DFT results

1. ordered AlP0.5Sb0.5 (space group P3m1, #156): HSE calculated minimum direct energy gap 0.939 eV
2. Al4CO4 (space group Cmc21, #36), under biaxial strain of +1% in the (001) plane: MS-PBEl atomic volume 12.8 Å³ per atom [observed: unstrained Al4CO4 (Cmc21): volume = 12.46 Å³/atom (diffraction)]
3. HfPdSi (space group P-6m2, #187): PET-OMAD-S (machine-learned potential) E_f -0.87 eV/atom
4. YGaAl2N4 (space group Pmm2), +2.4% uniaxial strain along [010]: r²SCAN unit-cell edge length a 3.279 Å, lattice constant b 6.820 Å, unit-cell edge length c 4.413 Å, D_calc 4.520 g cm⁻³, ⟨dNN⟩ 1.963 Å, smallest first-neighbour distance of aluminum 1.909 Å
5. Hf5Te (space group C2/m, #12): r²SCAN average nearest-neighbor distance at the 10-coordinate Hf site 3.122 Å
6. ordered BeSe0.4Te0.6 (space group I-4m2, #119): GGA-PBEsol harmonic average of the effective mass of holes over crystal directions 0.319 m0, VRH shear modulus G 44.88 GPa, Hill-averaged Young's modulus 110.0 GPa, single-crystal elastic constant C11 134.5 GPa, single-crystal elastic constant C12 22.19 GPa
7. NiPtPb2 (space group P-3m1, #164): r²SCAN atomic volume 20.5 Å³ per atom
8. cuprite Cu2O, +2.25% [111] uniaxial strain: r²SCAN lowest optical phonon frequency at Γ (imaginary shown as negative) 70.85 cm^-1
9. L12 NiPt3 (space group Pm-3m): HSE (remark: doubtful: the run may have ended in a false, metastable or unconverged electronic or spin state) magnetic moment 0.67 μ_B/atom
10. TaWAu8 (space group Cmmm, #65): HSE mean density of states in a window of roughly ±0.2 eV centred on EF 0.347 states/eV per atom
11. Os3As2 (space group P-3m1, #164): r²SCAN single-crystal elastic constant C33 275.9 GPa, single-crystal elastic constant C44 94.32 GPa, νH 0.361, vL (polycrystal) 4.694 km s⁻¹, transverse sound velocity vt of the polycrystalline aggregate 2.190 km s⁻¹, Debye temperature ΘD from the average sound velocity 294.0 K
12. Mg2GaBiO6 (space group R3, #146), under biaxial strain of -1.5% in the (10-10) plane: GGA-PBEsol lowest optical phonon frequency at Γ (imaginary shown as negative) 177.0 cm^-1, average high-frequency dielectric constant 5.161, static refractive index n(0) averaged over directions 2.272
13. ZnCdGa4O8 (space group C2/m, #12), applied [001]–[010] shear of +2.4%: evGW0@r2SCAN calculated energy band gap 2.96 eV
14. Li2RaGeSe4 (space group I-42m): B3PW91 calculated energy band gap 2.83 eV
15. PbMnBr2I2 (space group C2/m, #12): HSE06+D3(BJ) lowest optical phonon frequency at Γ (imaginary shown as negative) 39.74 cm^-1
16. Bi2OS2 (space group Ibam, #72), applied [100]–[001] shear of +1.5%: HSE calculated minimum direct energy gap 2.297 eV [observed: Bi2OS2 (P4/nmm): optical gap = 0.99 eV (from a Tauc plot that assumes a direct transition, at an unstated temperature, by diffuse reflectance, on a powder)]
17. ordered Sn0.5Ge0.5 (space group P3m1, #156): LDA atomic volume 27.4 Å³ per atom
18. GaAl2Sb3 (space group P3m1, #156): SCAN+rVV10 atomic volume 29.0 Å³ per atom
19. ordered In0.8Al0.2N (space group R3m, #160): HSE calculated energy band gap 0.97 eV
20. Na3Ag2AuC6 (space group C2/m): GGA-PBEsol harmonic average of the effective mass of holes over crystal directions 0.860 m0, VRH shear modulus G 22.06 GPa, Hill-averaged Young's modulus 56.82 GPa, frequency of the highest optical mode at Γ in the computed cell 1988 cm^-1, mixing enthalpy with respect to P4/mmm NaAgC2 and P4/mmm NaAuC2 -1.726 meV per atom, νH 0.288
21. CeOHI (space group R-3m, #166): HSE06+D3(BJ) (remark: without LO-TO splitting) highest-frequency Γ mode without LO–TO splitting 1178 cm^-1
22. Cs2AgAuTe2 (space group P-6m2, #187): r²SCAN unit-cell edge length a 4.797 Å, unit-cell edge length c 11.24 Å, D_calc 6.121 g cm⁻³, ⟨dNN⟩ 3.161 Å, smallest first-neighbour distance of tellurium 2.770 Å, longest Te bond length in the first coordination shell 2.770 Å
23. LuRh2PtB (space group P4/mmm): HSE E_f -1.07 eV/atom
24. CdSnN2 (space group I-42d, #122): GGA-PBEsol atomic volume 15.4 Å³ per atom
25. Mg2SnGeN4 (space group I-4): PET-MAD-S 1.6 (machine-learned potential) VRH shear modulus G 78.46 GPa, Hill-averaged Young's modulus 198.2 GPa, single-crystal elastic constant C11 202.3 GPa, single-crystal elastic constant C12 98.31 GPa, single-crystal elastic constant C13 115.9 GPa, single-crystal elastic constant C33 190.6 GPa
26. C15 CaRh2: GGA-PBEsol E_f -0.37 eV/atom
27. FeMn4 (space group I4/m, #87), at a pressure of 8 GPa: MS-B86bl magnetic moment 0.00 μ_B/atom
28. Mg4BeSe2Te3 (space group Imm2): PBEsol+U average electron effective mass 0.19 m0
29. RbMg4P2As (space group P4/mmm), +3.6% uniaxial strain along [100], other dimensions held: HSE calculated minimum direct energy gap 2.057 eV, strain-induced change in total energy 8.750 meV per atom, σ_uniaxial (tensile > 0) 3.016 GPa
30. HfScZnGa (space group I-4m2, #119), lattice parameters set to HfTiZnGa values: r²SCAN mean density of states in a window of roughly ±0.2 eV centred on EF 0.640 states/eV per atom, average band velocity magnitude at EF 3.643 10⁵ m/s
31. YAgZn (space group P-6m2, #187): GGA-PBEsol E_f -0.35 eV/atom
32. RbK4CuO2Te (space group P4/mmm, #123): GGA-PBEsol (remark: doubtful) harmonic average of the effective mass of holes over crystal directions 2.922 m0